According to r2SCAN, tetragonal ordered Sn0.25Si0.25Ge0.5 (P-4m2, No. 115) (remark: without LO-TO splitting) has a maximum zone-center phonon frequency (no LO-TO splitting) of 386 cm^-1.
According to PBEsol, rhombohedral Ba2CuO2Cl (R-3m, No. 166) (+1% biaxial strain in the (0001) plane) has a volume of 24.5 Å3/atom. Experiment gives unstrained Ba2CuO2Cl (R-3m) a volume of 24.99 Å³/atom (diffraction).
According to LDA, orthorhombic ordered Hf0.25Zr0.75S2 (C222, No. 21) has a volume of 22.2 Å3/atom.
At the HSE06@PBE level, a freestanding sheet of Al2NCl shows an EA of 2.55 eV.
At the revPBE level, hexagonal RuAg intermetallic (P-6m2, No. 187) shows a volume of 16.1 Å3/atom.
According to PBE, Nb7Co6 μ phase (+0.75% biaxial strain in the (0001) plane) has an average DOS within approximately ±0.4 eV of the Fermi level of 1.113 states/eV per atom, an E_strain of 1.676 meV per atom and an average in-plane stress (σxx + σyy)/2 (tensile > 0) of 2.650 GPa.
According to PET-OMat-S (machine-learned potential), tetragonal Sc2AsPO8 (I-4m2, No. 119) (-0.75% biaxial strain in the (001) plane) has an E_strain of 0.912 meV per atom and an average in-plane stress (σxx + σyy)/2 (tensile > 0) of -1.719 GPa.
According to PBEsol, monoclinic ordered AlP0.375As0.625 (Pm, No. 6) has a ΔHf of -0.48 eV per atom.
According to PET-OMat-S (machine-learned potential), orthorhombic Nb2TiVO8 (niobium titanium vanadium oxide) (Pmmm, No. 47) has a B0 of 200 GPa.
At the PBE level, a freestanding sheet of Ga2Se2Te (remark: doubtful) shows a workfunction of 5.05 eV.
According to SevenNet-0 (machine-learned potential), cubic CeSb (cerium monoantimonide) (Fm-3m, No. 225) (-1% biaxial strain in the (001) plane) has a volume of 31.8 Å3/atom.
At the SevenNet-0 (machine-learned potential) level, C14 TiMn2 (-2% biaxial strain in the (0001) plane) shows a volume of 12.5 Å3/atom. In experiments on unstrained TiMn2 (P63/mmc), the volume is 13.38 Å³/atom (diffraction).
According to r²SCANh, monoclinic GeSi2O6 (C2, No. 5) has a calculated min. direct gap of 6.597 eV.
At the PET-MAD-S 1.6 (machine-learned potential) level, trigonal SnSi4C3Ge2 (P3m1, No. 156) shows a volume of 15.3 Å3/atom.
At the HSE06 level, InBNP (P3m1) (on the lattice of GaBNP) shows a calculated min. direct gap of 1.195 eV.
According to GW (G₀W₀@PBE), rock salt cadmium(II) sulfide (Fm-3m, No. 225) has a calculated min. direct gap of 2.860 eV. Experiment gives CdS (P63mc) a band gap of 2.4 eV (bulk).
At the PBE level, hexagonal TiAl (titanium monoaluminide) (P-6m2, No. 187) shows an average DOS within approximately ±0.2 eV of the Fermi level of 1.285 states/eV per atom and a mean Fermi speed of 2.898 10⁵ m/s.
At the LAK level, monoclinic ordered Mg0.25Cd0.5Zn0.25O (Pm, No. 6) (+2.4% biaxial strain in the (001) plane) shows a calculated bandgap energy of 1.16 eV.
According to PBE, GaY2BN4 (P3m1) has a me* of 0.16 m_0.
At the LDA level, rhombohedral ZrVSiN (R3m, No. 160) shows an average DOS within approximately ±0.2 eV of the Fermi level of 0.626 states/eV per atom and a mean Fermi speed of 3.299 10⁵ m/s.
According to r2SCAN, orthorhombic ordered CdS0.5Se0.5 (I212121, No. 24) (+2% biaxial strain in the (001) plane, other dimensions held) has a calculated bandgap energy of 1.11 eV.
According to r²SCAN+rVV10, GeSb4Se4 (P-3m1) has a volume of 27.2 Å3/atom.
At the PBEsol level, tetragonal ordered Ge0.1Si0.9 (I-4, No. 82) shows a ΔHf of 0.00 eV per atom.
At the r2SCAN level, Heusler TiAlRu2 shows a B0 of 228 GPa.
At the LDA level, hexagonal MnFeGe (manganese iron germanide) (P63/mmc, No. 194) (+1% biaxial strain in the (0001) plane, other dimensions held) shows a net spin moment of 0.85 μB per atom.
At the PBEsol level, monoclinic GeSi3C3Sn (Cm, No. 8) (+3% uniaxial strain along [100]) shows a largest Si–ligand distance in the first coordination shell of 2.026 angstrom and an average transverse strain of -0.626 %.
According to PBE, cubic RhCu intermetallic (Pm-3m, No. 221) (at 12 GPa) has a lattice parameter along the a axis of 2.919 angstrom, a volumetric mass density of 11.12 g/cc and an average nearest-neighbour interatomic distance of 2.528 angstrom.
At the PBE level, orthorhombic Ru2IrNi intermetallic (Pmm2, No. 25) (+0.5% uniaxial strain along [100]) shows a volume of 13.4 Å3/atom.
At the PBEsol level, tetragonal CuO (copper monoxide) (P42/mmc, No. 131) (+2.4% biaxial strain in the (001) plane, other dimensions held) shows an average nearest-neighbour interatomic distance of 1.956 angstrom, a shortest Cu–neighbor distance in the first coordination shell of 1.956 angstrom and a largest Cu–ligand distance in the first coordination shell of 1.956 angstrom.
At the PBE level, orthorhombic NiB (nickel monoboride) (Pnma, No. 62) shows an electronic density of states at the Fermi level N(EF) of 0.389 states/eV per atom.
According to PBE+D3(BJ), PbSnAs2 (R3m) has a ΔHf of 0.09 eV per atom.
At the revPBE level, Al4TeSe2S (Cm) shows a ΔHf of -0.45 eV per atom.